Simulation summary

With HSE06, we obtain for Li2SO4·H2O (P21) a lattice parameter a of 5.499 angstrom, a b lattice parameter of 4.867 angstrom, a c-axis lattice parameter of 8.201 angstrom and an angle β between lattice vectors a and c of 107.35 °. In experiments on it, a = 5.448, b = 4.834, c = 8.141 Å (single crystal, 90 K, single-crystal X-ray diffraction, on the paper's own axes). Calculations on Ge3Lu5 (P63/mcm) with HSE06 yield an average volume per atom of 23.3 Å3/atom. With MS2, we obtain for MgCu2-type HfMo2 an average volume per atom of 17.6 Å3/atom. As measured, it has a volume of 18.13 Å³/atom (diffraction). With G0W0@PBE, we obtain for Bi4GeTe7 (P-3m1) (geometry: r2SCAN-rVV10) a computed direct band gap of 0.89 eV. When Bi4GeTe7 (P-3m1) is measured, the band gap is 0.22 eV (0 K). Calculations on full-Heusler GeMnRu2 with revTPSS yield a lattice parameter a of 5.934 angstrom. As measured, it has a = 5.985 Å (powder). With revPBE+D3, we obtain for Ba4Ga5LiSe12 (P-421c) an average volume per atom of 27.0 Å3/atom. Experiment gives it a volume of 27.35 Å³/atom (93 K, diffraction). With vdW-DF-cx, we obtain for C15 yttrium dialuminide an incompressibility of 84 GPa. As measured, it has a bulk modulus of 80 GPa. Calculations on rock-salt CsH (Fm-3m) with PBE+D3 yield an elastic modulus C33 of 25.1 GPa, an elastic modulus C44 of 5.5 GPa and an elastic modulus C66 of 5.5 GPa.